Computed values

Formula & Space group & experiment & Theory & Result \\
\hline
2H-tungsten diselenide & - & WSe2 (P63/mmc): Young's modulus = 258.6 GPa (monolayer) & optB88-vdW & modulus of rigidity (Hill average) 32.57 GPa; Young's modulus (Voigt–Reuss–Hill average) 79.51 GPa; elastic tensor component C$_{11}$ 180.9 GPa; elastic tensor component C$_{12}$ 38.46 GPa; elastic tensor component C$_{13}$ 10.67 GPa \\
Al$_{2}$CuRh & Fm$\bar{3}$m & - & PET-OMat-S (machine-learned potential) & modulus of rigidity (Hill average) 51.01 GPa; Young's modulus (Voigt–Reuss–Hill average) 137.6 GPa; elastic tensor component C$_{11}$ 178.8 GPa; elastic tensor component C$_{12}$ 138.0 GPa; elastic tensor component C$_{44}$ 92.58 GPa; Poisson's ratio from the Hill-averaged bulk and shear moduli 0.349 \\
hexagonal Li3P & P63/mmc & - & GGA-PBE & modulus of rigidity (Hill average) 34.64 GPa; Young's modulus (Voigt–Reuss–Hill average) 80.93 GPa; elastic tensor component C$_{11}$ 99.99 GPa; elastic tensor component C$_{12}$ 22.51 GPa; elastic tensor component C$_{13}$ 4.18 GPa \\
simple cubic Bi & Pm-3m & Bi (R-3m): shear modulus = 12 GPa (cast), Poisson's ratio = 0.33 (polycrystal, 295 K); Bi (rhombohedral, R-3m): Young's modulus = 32 GPa & PET-OMAD-S (machine-learned potential) & modulus of rigidity (Hill average) 20.62 GPa; Young's modulus (Voigt–Reuss–Hill average) 53.88 GPa; elastic tensor component C$_{11}$ 124.5 GPa; elastic tensor component C$_{12}$ 7.36 GPa; elastic tensor component C$_{44}$ 8.40 GPa; Poisson's ratio from the Hill-averaged bulk and shear moduli 0.306 \\
rock salt lead telluride & - & shear modulus = 22.6 GPa, Young's modulus = 56 GPa (cubic, polycrystal, 293 K), C11 = 108 GPa (NaCl structure, single crystal, 298 K, ultrasonic), C12 = 7.64 GPa (altaite, 298 K), C44 = 13.43 GPa (rock salt, 300 K), Poisson's ratio = 0.27 (cubic, polycrystal, 293 K) & rSCAN & modulus of rigidity (Hill average) 26.39 GPa; Young's modulus (Voigt–Reuss–Hill average) 65.42 GPa; elastic tensor component C$_{11}$ 113.7 GPa; elastic tensor component C$_{12}$ 5.94 GPa; elastic tensor component C$_{44}$ 15.65 GPa; Poisson's ratio from the Hill-averaged bulk and shear moduli 0.239 \\
Ga$_{3}$NPAs & P3m1 & - & PET-MAD-S 1.6 (machine-learned potential) & modulus of rigidity (Hill average) 49.28 GPa; Young's modulus (Voigt–Reuss–Hill average) 125.5 GPa; elastic tensor component C$_{11}$ 155.2 GPa; elastic tensor component C$_{12}$ 62.56 GPa; elastic tensor component C$_{13}$ 49.04 GPa; elastic tensor component C$_{33}$ 203.7 GPa \\
Cu$_{4}$PtCo$_{2}$ & R3m & - & EAM (force field) & modulus of rigidity (Hill average) 47.25 GPa; Young's modulus (Voigt–Reuss–Hill average) 128.0 GPa; elastic tensor component C$_{11}$ 229.0 GPa; elastic tensor component C$_{12}$ 116.2 GPa; elastic tensor component C$_{13}$ 94.29 GPa; elastic tensor component C$_{33}$ 256.4 GPa \\
In4Te2SeS & P3m1 & - & PBE+D3(BJ) & modulus of rigidity (Hill average) 13.56 GPa; Young's modulus (Voigt–Reuss–Hill average) 34.81 GPa; elastic tensor component C$_{11}$ 57.10 GPa; elastic tensor component C$_{12}$ 19.05 GPa; elastic tensor component C$_{13}$ 16.40 GPa; elastic tensor component C$_{33}$ 32.90 GPa \\
TiZrHf$_{2}$Si$_{4}$ & Pm & - & PET-MAD-S 1.6 (machine-learned potential) & modulus of rigidity (Hill average) 91.17 GPa; Young's modulus (Voigt–Reuss–Hill average) 223.7 GPa \\
SnMoS$_{3}$Se & P3m1 & - & rVV10 & modulus of rigidity (Hill average) 23.56 GPa; Young's modulus (Voigt–Reuss–Hill average) 59.36 GPa; elastic tensor component C$_{11}$ 125.7 GPa; elastic tensor component C$_{12}$ 32.74 GPa; elastic tensor component C$_{13}$ 15.79 GPa; elastic tensor component C$_{33}$ 43.98 GPa \\
NbTaP$_{2}$ & Imm2 & - & MACE-MPA-0 (machine-learned potential) & modulus of rigidity (Hill average) 122.3 GPa; Young's modulus (Voigt–Reuss–Hill average) 306.5 GPa \\
GeHf$_{5}$N$_{8}$ & Pm & - & PET-OMat-S+D3(BJ) (machine-learned potential) & modulus of rigidity (Hill average) 45.88 GPa; Young's modulus (Voigt–Reuss–Hill average) 123.9 GPa; Poisson's ratio from the Hill-averaged bulk and shear moduli 0.351; longitudinal wave velocity of the polycrystalline aggregate 4.870 km/s; transverse elastic wave velocity in the polycrystal 2.335 km/s; Debye temperature Θ$_{D}$ from the average sound velocity 315.7 K \\